Simulation summary

PET-OMAD-S (machine-learned potential) gives ScHfP2 [P4/mmm] a volume of 17.6 Å³/atom.
r2SCAN predicts that Ruddlesden–Popper Ti2Sr3O7 [I4/mmm] ((100) in-plane biaxial strain of +0.75%) has a volume of 13.1 Å³/atom. When unstrained Ti2Sr3O7 (I4/mmm) is measured, the volume is 12.92 Å³/atom (diffraction).
r2SCAN predicts that ScCs2I5 [P4/mmm] (ε_[001] = +0.75%, uniaxial) has a volume of 51.1 Å³/atom.
PET-MAD-S 1.6 (machine-learned potential) predicts that PdCs2F6 [Fm-3m] has a volume of 20.3 Å³/atom. As measured, it has a volume of 20.25 Å³/atom (diffraction).
PBEsol gives Cd6SSe2Te3 [Pm] a volume of 30.4 Å³/atom.
PET-OMat-S (machine-learned potential) gives AlPtSr [P2_13] a volume of 25.7 Å³/atom.
PET-OMat-S+D3(BJ) (machine-learned potential) gives AuGaS2 [I-42d] a volume of 21.0 Å³/atom.
PBEsol gives ZrTi2Pt2NiGe3 [Cm] a volume of 17.1 Å³/atom.
SevenNet-l3i5 (machine-learned potential) predicts that ordered Ta0.5Nb0.5Co2Al [P4/mmm] has a volume of 13.3 Å³/atom.
rVV10 gives Ni4Rh [I4/mmm] ((001) in-plane biaxial strain of +1%) a volume of 12.0 Å³/atom.
r2SCAN gives AlZnMg6 [P4/mmm] a volume of 20.1 Å³/atom.
PBEsol predicts that Mn3NP [Cmcm] (AFM stacking of FM (100) layers) has a volume of 10.0 Å³/atom.
HSE06 gives CoUP2 [P4/nmm] (ε_[001] = +1%, uniaxial) (remark: doubtful) a volume of 16.3 Å³/atom.
PBEsol gives TaYN2O [C2/m] a volume of 12.1 Å³/atom.
r²SCAN+D3(BJ) gives Ne [Im-3m] (at 2 GPa) (remark: doubtful: two programs disagree under rVV10) a volume of 14.1 Å³/atom.
SevenNet-l3i5 (machine-learned potential) predicts that Pr2O2S [P-3m1] (+1.5% biaxial strain in the (11-20) plane) has a volume of 19.7 Å³/atom.